Within DFT (r2SCAN), orthorhombic Nb2Ti2CN2 in Imm2, #44 is found to have a ρ of 6.557 g/cc, an average distance from each atom to its closest neighbor of 2.099 Å, an a-axis length of 4.300 Å, a lattice parameter b of 4.364 Å, a unit cell dimension c of 8.681 Å and a mean distance between the Ti site and its first-shell neighbors of 2.140 Å.

YNiC2 in Amm2 was studied in DFT (r2SCAN) (remark: without LO-TO splitting), where its maximum zone-center phonon frequency (no LO-TO splitting) equals 1369 cm⁻¹.

tetragonal Bi3O4I in P4/mmm, #123 was studied in hybrid DFT (HSE06), where its computed smallest valence-to-conduction band gap at the same k-point equals 2.613 eV.

hexagonal Pt3Sn in P63/mmc, #194 was studied in DFT (r2SCAN), where its density of states within about 0.2 eV of the Fermi energy equals 0.510 states/eV per atom.

Ta4Al3 in P6/mmm was studied in hybrid DFT (HSE06), where its density of states within about 0.2 eV of the Fermi energy equals 0.582 states/eV per atom.

Within DFT (r2SCAN), gamma′-TiCo3 (+1.5% biaxial strain in the (001) plane) (remark: doubtful) is found to have a magnetic moment per atom of 0.7 μB/atom.

Within HSE06+D3(BJ), monoclinic LiHgBr3 in C2/m, #12 (-1% biaxial strain in the (001) plane) is found to have a volume of 27 Å³/atom.

Within hybrid DFT (HSE06), WNi3Mg2 in P4/mmm is found to have a bulk modulus of 135 GPa.

Sc6N3S2O in C2/m was studied in DFT (r2SCAN), where its density of states within about 0.4 eV of the Fermi energy equals 0.296 states/eV per atom, its maximum phonon frequency at Γ (simulation cell) equals 505.1 cm⁻¹ and its formation energy referenced to the R-3m phases of Sc2NO and Sc2NS equals 74.51 meV atom⁻¹.

Within GFN1-xTB (tight binding), Si in Ia-3 (+1.5% uniaxial strain along [001]) is found to have a lowest optical phonon frequency at Γ (imaginary shown as negative) of 140.6 cm⁻¹.

Within DFT (LDA), monoclinic ZrTe3 in P21/m, #11 is found to have a volume of 28 Å³/atom. When it is measured, the volume is 28.95 Å³/atom (293 K, diffraction).

Within optB88-vdW, trigonal NiCu2 in P-3m1, #164 is found to have a density of states within about 0.2 eV of the Fermi energy of 0.609 states/eV per atom, a mean magnitude of the group velocity on the Fermi surface of 4.649 10⁵ m/s, an intraband plasma frequency ω_p (isotropic average) of 5.877 eV, a free-carrier plasma energy in the ab plane of 6.030 eV, a bare c-axis plasma frequency ω_p,c of 5.559 eV and a direction-averaged ρλ of 7.452 10⁻¹⁶ Ω m².

tetragonal MgTi2Au3 in P4/mmm, #123 was studied in SevenNet-l3i5 (machine-learned potential) (remark: doubtful: it relaxed to a cell whose proportions differ from the given one's by over 8%), where its lowest optical phonon frequency at Γ (imaginary shown as negative) equals 46.09 cm⁻¹.

monoclinic CoSn2I6 in C2/m, #12 was studied in DFT-PBEsol, where its magnetic moment per atom equals 0.3 μB/atom.

rhombohedral BeCd3Te4 in R3m, #160 was studied in DFT (r2SCAN), where its lowest optical phonon frequency at Γ (imaginary shown as negative) equals 24.28 cm⁻¹, its average electronic part of the relative permittivity equals 7.361 and its long-wavelength index of refraction (isotropic average) equals 2.713.

Within DFT (r2SCAN), orthorhombic IrPtAl2 in Pmmm, #47 is found to have a density of states within about 0.2 eV of the Fermi energy of 0.238 states/eV per atom, a mean magnitude of the group velocity on the Fermi surface of 9.297 10⁵ m/s, an intraband plasma frequency ω_p (isotropic average) of 6.747 eV and a direction-averaged ρλ of 11.51 10⁻¹⁶ Ω m².

tetragonal HfRu2Cd in P4/mmm, #123 was studied in DFT (LDA), where its density of states within about 0.2 eV of the Fermi energy equals 1.215 states/eV per atom, its mean magnitude of the group velocity on the Fermi surface equals 2.700 10⁵ m/s and its maximum spin magnetic moment on a single atom equals 0.000 μ_B.

Within PBEsol+DMFT, trigonal TiWP2 in P-3m1, #164 is found to have a largest persistent d-electron local moment in the paramagnet of 0.099 μ_B, a largest equal-time local magnetic moment of any d shell of 1.633 μ_B and a QP mass enhancement of 1.089.

trigonal ordered FrMg0.5Zn0.5I3 in P-3m1, #164 was studied in OFR2, where its volume equals 39 Å³/atom.

orthorhombic CsKPdCl4 in Pmmm, #47 was studied in BEEF-vdW, where its θ_D from elastic constants equals 146.5 K.

Within HSE06+BSE, NaAlS2 in I-42d is found to have a refractive index at 589 nm including excitonic effects of 2.179.

monoclinic LiHTe in P21/m, #11 was studied in DFT-PBEsol, where its hole effective mass (harmonic mean over directions) equals 0.419 mₑ.

monoclinic MgSnO3 in P21/m, #11 (+1.5% biaxial strain in the (001) plane) was studied in r²SCAN+D3(BJ), where its maximum first-shell bond length around oxygen equals 2.218 Å and its perpendicular strain ε_⊥ along the (001) normal equals -1.116 %.

cubic Zr2RhZn in Fm-3m, #225 was studied in optPBE-vdW, where its ΔE_f equals -0.5 eV/atom.